DFT results

* cubic elpasolite YKCs₂F₆: r2SCAN shear modulus of elasticity 17 GPa, Young's modulus 44 GPa
* BaAuGa in P213: r2SCAN theoretical electronic band gap 0.00 eV
* monoclinic VMn₂Br₆ in P2/m: r2SCAN+rVV10 net spin moment 0.78 μ_B/atom
* cubic PbDyLi₂ in Fm-3m: r2SCAN E_form -0.35 eV/atom
* cubic GaRbBr₃ in Fm-3m: rev-vdW-DF2 net spin moment 0.00 μ_B/atom
* monoclinic Cu₃CsI₄ in P2: HSE06 theoretical electronic band gap 3.32 eV
* KCuVO4 in I-4: r2SCAN volume per atom 15.6 Å^3/atom
* triclinic Be₂(BO₃)F·H₂O in P1: r2SCAN volume per atom 9.4 Å^3/atom
* Sr2YSbO6 in P21/c: r2SCAN volume per atom 14.1 Å^3/atom
* orthorhombic Cs₂Te in Pnma, non-spin-polarized: PBE volume per atom 54.8 Å^3/atom
* Li2TiN2 in Ibam: HSE06 theoretical electronic band gap 3.32 eV
* orthorhombic PdNiTi₂ in Pmm2: r2SCAN (remark: the magnetic order is undecided) net spin moment 0.00 μ_B/atom
* orthorhombic VO₃H₂ in Imm2: r2SCAN+rVV10 theoretical electronic band gap 1.19 eV
* monoclinic Cu₆NaRbS₄ in Cm: r2SCAN net spin moment 0.00 μ_B/atom
* tetragonal NbOF₃ in I4: HSE06 theoretical electronic band gap 5.79 eV
* triclinic CuWO4 in P-1: PBEsol highest magnetic moment on any atom 0.55 μB, magnetization 0.00 T, E(lowest non-FM order) − E(FM) -36 meV per magnetic atom [experiment: ordered moment = 0.67 μB (triclinic cuproscheelite, for Cu)]
* hexagonal MgKP in P6₃/mmc: LAK net spin moment 0.00 μ_B/atom
* tetragonal PrLi₅O₄ in I-4: r2SCAN (remark: 4f moments left out) net spin moment 0.00 μ_B/atom
* Cu3BrCl2 in P3m1: r2SCAN+rVV10 volume per atom 19.9 Å^3/atom
* TlGdCuI5 in C2/c: r2SCAN (remark: the magnetic order is undecided) net spin moment 0.88 μ_B/atom
* hexagonal CoMn₂Ge₂ in P-6m2: r2SCAN net spin moment 0.00 μ_B/atom
* orthorhombic AlMnF₅ in Cmcm: r2SCAN+U+rVV10 theoretical density 3.52 g cm⁻³, energy relative to competing phases 16 meV/atom [experiment: AlMnF5 (Ama2): density = 3.52 g/cm³ (pycnometry)]
* rhombohedral In₂MnCoO₆ in R3: r2SCAN+U theoretical electronic band gap 1.68 eV
* rhombohedral Cr₉Co₂S₁₆ in R3m: r2SCAN volume per atom 18.0 Å^3/atom
* triclinic AgK₂BSe₄ in P-1: r2SCAN+rVV10 theoretical density 3.72 g cm⁻³, energy relative to competing phases 66 meV/atom, E_coh per atom 3.42 eV/atom
* rhombohedral C₃N in R-3m: HSE06 theoretical direct band gap 2.07 eV
* hexagonal PdY₂Sb₂ in P6₃mc: r2SCAN+rVV10 net spin moment 0.00 μ_B/atom
* hexagonal Mn₂NiS₃ in P6₃22: r2SCAN+rVV10 theoretical density 4.57 g cm⁻³, energy relative to competing phases 59 meV/atom, E_coh per atom 4.35 eV/atom
* U3O5F2 in C2/m: r2SCAN E_form -3.72 eV/atom
* NaNiO2 in P21/c: r2SCAN+U (remark: the magnetic order is undecided) highest magnetic moment on any atom 1.01 μB, magnetization 0.00 T, E(lowest non-FM order) − E(FM) -1 meV per magnetic atom [experiment: NaNiO2 (monoclinic Jahn-Teller distorted layered structure, C2/m): ordered moment = 1 μB (powder, for Ni, neutron diffraction)]
* L12 Pd₃V: PBE net spin moment 0.00 μ_B/atom
* monoclinic Ti₂ClF₇ in Cm: r2SCAN+rVV10 E_form -3.42 eV/atom